Simulation summary

1. Ba2Sr2AsBiO (Imm2): vdW-DF3-opt2 orientationally averaged effective hole mass (harmonic average) 0.246 m₀, GH 21.89 GPa, Young's modulus E in the Hill approximation 55.24 GPa, highest Γ-point phonon frequency of the simulation cell 305.4 cm^-1, Hill-averaged Poisson ratio 0.262, vL (polycrystal) 3.512 km/s
2. niobium gallium carbide MAX phase, -1.2% biaxial strain parallel to (11-20): DFT-PBEsol DOS near EF (about ±0.2 eV) 0.426 states/eV per atom, strain energy per atom 4.743 meV/atom, mean in-plane stress (negative in compression) -4.572 GPa
3. Cs2KRbAu2P2 (Pm), at 2 GPa: DFT-PBEsol lowest zone-center optical phonon frequency (negative if imaginary) 43.57 cm^-1
4. HSbS₂ (No. 12): rVV10 volume 21.6 Å^3/atom
5. AlGaBa₂ (No. 160), +4.5% biaxial strain parallel to (0001): DFT-PBEsol volume 41.3 Å^3/atom
6. Cu₂ScYGe₂ (No. 156), using the YScAu₂Ge₂ cell parameters: DFT (LDA) DOS near EF (about ±0.2 eV) 0.196 states/eV per atom
7. GaCu₂Zr (No. 225), -1.5% uniaxial deformation along [111]: optB88-vdW DOS near EF (about ±0.2 eV) 0.308 states/eV per atom, mean Fermi velocity ⟨vF⟩ 7.245 10⁵ m/s, strain energy per atom 1.967 meV/atom, applied uniaxial stress (σ > 0 for tension) -2.743 GPa
8. WTa (No. 35): PET-OMat-S (machine-learned potential) volume 17.1 Å^3/atom
9. TlAgNa₂Cl₆ (No. 146): HISS compression modulus 27 GPa
10. SrBaK₂I₆ (No. 146): DFT-PBEsol average electronic part of the relative permittivity 3.183, n_avg (long-wavelength limit, mean over directions) 1.784, ne − no -0.001
11. YNa₃P₂O₈ (No. 12): hybrid DFT (HSE06) calculated minimum direct band gap 6.706 eV
12. Fr2Na3I2Br3 (C2/m): DFT-PBEsol total (electronic + ionic) dielectric constant 6.9
13. Pb2NH (P-3m1): HISS+SOC DOS near EF (about ±0.2 eV) 0.195 states/eV per atom, mean Fermi velocity ⟨vF⟩ 6.770 10⁵ m/s
14. InV₂ (No. 139): TPSS volume 15.8 Å^3/atom
15. Ag₅Zr (No. 123): HISS calculated E_gap 0.00 eV
16. Cs₆H₄IBr (No. 12): DFT-PBEsol total (electronic + ionic) dielectric constant 8.4
17. VInCaF₆ (No. 149), -2.25% uniaxial deformation along [0001]: PBEsol+DMFT calculated E_gap 1.78 eV
18. Na₂CsP (No. 59): PBEsol+D3(BJ) (remark: without LO-TO splitting) highest optical phonon frequency at Γ 252 cm^-1
19. Ga₃Y₄Ag (No. 123): MS2 (remark: doubtful: it includes the strain energy of another functional's geometry) formation energy per atom -0.58 eV atom⁻¹
20. CuRbS (No. 139), I-4m2 starting geometry: DFT-PBEsol volume 31.9 Å^3/atom
21. Cd₂SiO₄ (cadmium orthosilicate) (No. 139): HISS calculated E_gap 3.57 eV
22. CrCu3Te4 (P-43m): MS-B86bl magnetic moment per atom 0.13 Bohr magnetons per atom
23. SnS₂ (tin(IV) sulfide) (No. 227), [001]–[110] shear strain: +3.6%: DFT (r2SCAN) average distance from each atom to its closest neighbor 2.572 Å, minimum first-shell distance around Sn 2.563 Å, maximum first-shell bond length around tin 2.594 Å
24. PtAgNaBr₆ (No. 149): hybrid DFT (HSE06) calculated E_gap 1.96 eV
25. CaPdCuZn (R3m): SOGGA DOS near EF (about ±0.2 eV) 0.412 states/eV per atom, mean Fermi velocity ⟨vF⟩ 7.649 10⁵ m/s
26. PtBa₃O₄ (No. 139), +1% biaxial strain parallel to (001): hybrid DFT (HSE06) calculated E_gap 3.07 eV
27. CaO (calcia) (No. 221): OFR2 volume 12.1 Å^3/atom; vs expt.: CaO (Fm-3m): volume = 13.92 Å³/atom (298 K, diffraction)
28. WTiGeSi₃ (No. 99): hybrid DFT (HSE06) calculated E_gap 0.00 eV
29. InLuF₄ (No. 15): DFT-PBEsol lowest zone-center optical phonon frequency (negative if imaginary) 35.50 cm^-1
30. Cu₃Sr₂BaO₆ (No. 12): TM (remark: doubtful: it includes the strain energy of another functional's geometry) formation energy per atom -1.76 eV atom⁻¹
31. Pb3MgS4 (R-3m): hybrid DFT (HSE06) calculated minimum direct band gap 1.168 eV
32. rhombohedral KIO3 (R3m): DFT (LDA) (remark: without LO-TO splitting) highest optical phonon frequency at Γ 587 cm^-1